Calculated properties

r²SCAN0 predicts that a neutral nitrogen-site vacancy (next to 3 Al and 1 Sc) in ScInAl<sub>2</sub>N<sub>4</sub> (P3m1) (32 atoms per supercell) has a calculated widest gap near the Fermi level of 1.304 eV and a calculated gap between filled and empty levels of 0.000 eV.
r2SCAN gives Cs<sub>2</sub>SnBr<sub>3</sub>I<sub>3</sub> (Fmm2) a calculated band gap of 0.63 eV. Experiment gives Cs2SnBr3I3 (cubic, Fm-3m) a band gap of 1.43 eV.
LDA gives the RbBr (110) surface (Pm-3m) (film 5.6 angstroms in thickness) a calculated band gap of 3.70 eV. In experiments on bulk RbBr (rocksalt, Fm-3m), the band gap is 7.4 eV.
MACE-MPA-0 (machine-learned potential) predicts that ordered CdSe<sub>0.8</sub>Te<sub>0.2</sub> (I-4m2) (remark: without LO-TO splitting) has a highest zone-center phonon of 186 cm-1.
PBE predicts that carbon replacing nitrogen (site 3 of 4) in α-Ge<sub>3</sub>N<sub>4</sub> (1 out of 16) (remark: doubtful: it includes the strain energy of another functional's geometry) has a substitution energy of 2.54 eV.
HSE06@PBE gives GaAlO3 (R-3) a calculated band gap of 5.87 eV. In the lab, GaAlO3 (alloy, R-3c) shows a band gap of 6.45 eV (film, XPS energy-loss onset).
PBEsol predicts that the ordered ZnS<sub>0.2</sub>Se<sub>0.8</sub> (100) surface (I-4m2) (film 7.9 angstroms in thickness) has a surface energy of 0.42 J/m2.
SCAN gives Cs (Im-3m) a volume of 118.1 Å³/atom. Experiment gives it a volume of 111.66 Å³/atom (78 K, diffraction).
PBEsol predicts that Ge2SnSi5 (R3m) (remark: doubtful: the cell and its end members may not have kept one structure) has an energy of mixing from GeSi3 and GeSn3 in the R3m structure of 67.02 meV/atom.
SevenNet-0 (machine-learned potential) predicts that ordered Al<sub>1.5</sub>In<sub>0.5</sub>O<sub>3</sub> (Pc) has a transverse speed of sound in a polycrystal of 4.374 km/s and an elastic Debye temperature of 687.2 K.
optB88-vdW predicts that the kesterite Ag<sub>2</sub>ZnSiSe<sub>4</sub> (100) surface (film 6.0 angstroms in thickness) has an electron affinity of 4.13 eV.
PBEsol predicts that the VTaC<sub>2</sub> (110) surface (P4/mmm) (film 6.5 angstroms in thickness) has a surface energy of 1.67 J/m2.